First-principles data

At the r2SCAN level, KCaSb [F-43m, No. 216] shows a ΔH_f of -0.68 eV atom⁻¹. At the r2SCAN+rVV10 level, ordered K1.5Na0.5S [P4_2/mcm, No. 132] shows a theoretical bandgap energy of 2.63 eV. At the PBE level, Re3S3I2Cl [P-1, No. 2] shows a ΔH_f of -0.52 eV atom⁻¹. At the r2SCAN+rVV10 level, MgGeO2(OH)2 [P2_1/c, No. 14] shows a ΔH_f of -1.90 eV atom⁻¹. According to r2SCAN+rVV10, Fe4O3(PO4)2 [P-1, No. 2] has a maximum local magnetic moment of 3.84 μ_B, a saturation magnetization of 0.00 T and a FM stabilisation energy against the most favourable competing order of -205 meV per magnetic atom. At the HSEsol level, AcCuMgS3 [P21/m] shows a cell volume per atom of 20.7 Å^3/atom. According to r2SCAN, Cs2RbLiS2 [P2_1/m, No. 11] has a ΔH_f of -1.27 eV atom⁻¹. According to r2SCAN, nickeline (NiAs) [P6_3/mmc, No. 194] has a ΔH_f of -0.29 eV atom⁻¹. When it is measured, the formation enthalpy is -72 kJ/mol, or -0.373 eV/atom (hexagonal, 298 K). At the PBE level, Na2EuAu2 [P-3m1, No. 164] shows a magnetic moment of 0.00 μB per atom. According to r2SCAN+rVV10, PbMg2Se3 [P-3m1, No. 164] has a K_0 of 63 GPa. According to r2SCAN, Al2CO [P-6m2] has a ΔH_f of -1.36 eV atom⁻¹. At the r2SCAN+U level, FeOF [C2, No. 5] shows a cell volume per atom of 12.3 Å^3/atom. According to r2SCAN+rVV10, Rb2Te3 [Pnma, No. 62] has a rigidity modulus of 8 GPa and a modulus of elasticity of 21 GPa. At the r2SCAN+rVV10 level, ThGeOTe2 [P4/nmm, No. 129] shows a magnetic moment of 0.00 μB per atom. According to PBE, Li3Te [Fm-3m, No. 225] has a magnetic moment of 0.00 μB per atom. At the PBE level, Ta2N3 [Pnma, No. 62] shows a ΔH_f of -0.78 eV atom⁻¹. According to r2SCAN+rVV10, YBr3 [R-3, No. 148] has a ΔH_f of -2.13 eV atom⁻¹. When it is measured, the formation enthalpy is -845.6 kJ/mol (298 K, solution calorimetry in 4 N HX). At the HSE06 level, RaCO3 [P6_3mc, No. 186] shows a cell volume per atom of 16.6 Å^3/atom. At the r2SCAN+rVV10 level, Tl2WO2F4 [C2, No. 5] shows a cell volume per atom of 16.1 Å^3/atom. At the r2SCAN level, TlPd2Te3 [P-3m1] shows a minimum plasma frequency over all directions of 0.94 eV, a largest plasma energy ħω_p along any direction of 1.00 eV, a root mean square Fermi velocity of 4.06 10⁵ m/s, a ρλ product of 224.0 10⁻¹⁶ Ω m², a resistivity times electron mean free path along the axis where the product is smallest of 196.4 10⁻¹⁶ Ω m² and a resistivity–mean free path product along the least favorable axis of 240.9 10⁻¹⁶ Ω m². At the r2SCAN level, Yb3Mg3Ga2Ge [P-62m, No. 189] shows a rigidity modulus of 37 GPa and a modulus of elasticity of 90 GPa. According to PBE, MnCu [P6_3/mmc, No. 194] has a theoretical bandgap energy of 0.00 eV. According to r2SCAN+rVV10, ZrCl4 [Pca2_1, No. 29] has a ΔH_f of -2.16 eV atom⁻¹. In experiments on ZrCl4 (P2/c), the formation enthalpy is -231.9 kcal/mol, or -2.011 eV/atom (298 K). At the r2SCAN+U level, Na5Fe3O8 [P-1, No. 2] shows a theoretical E_g (direct) of 0.98 eV. At the r2SCAN level, KLaTc2O6 [P6_3/mmc, No. 194] shows a density of 6.20 g/cc, a formation energy with respect to competing phases of 114 meV atom⁻¹ and an atomisation energy per atom of 5.65 eV atom⁻¹. At the r2SCAN level, ThCuGa [I4_1md, No. 109] shows a ΔH_f of -0.43 eV atom⁻¹. According to the RPA on the volume (on PBEsol's orbitals), InS [Pnnm, No. 58] has a V_0 (RPA) of 23.46 Å^3/atom. Experiment gives InS (Pnnm) a volume of 23.29 Å³/atom (diffraction). At the r2SCAN level, MnFe2O4 [Pmma, No. 51] shows a density of 5.09 g/cc, a formation energy with respect to competing phases of 48 meV atom⁻¹, an atomisation energy per atom of 5.16 eV atom⁻¹ and a DOS(E_F) of 0.28 per eV per atom. Experiment gives MnFe2O4 (spinel, Fd-3m) a density of 5 g/cm³ (X-ray density). At the PBE level, L11 AgSbTe2 shows a density of 7.02 g/cc, a formation energy with respect to competing phases of 12 meV atom⁻¹, an atomisation energy per atom of 2.60 eV atom⁻¹ and a DOS(E_F) of 0.27 per eV per atom. Measurements on AgSbTe2 (Fm-3m) find a density of 7.12 g/cm³ (composition may be Ag19Sb29Te52). At the r2SCAN+D4 level, SbXeF9 [P1, No. 1] shows a density of 4.16 g/cc and a formation energy with respect to competing phases of 48 meV atom⁻¹. Experimentally, SbXeF9 (monoclinic, P21/c) has a density of 3.92 g/cm³. At the r2SCAN+rVV10 level, Li5BiS4 [Aem2, No. 39] shows a magnetic moment of 0.00 μB per atom. At the r2SCAN level, Li3Sc2As3 [R-3m] shows a magnetic moment of 0.00 μB per atom.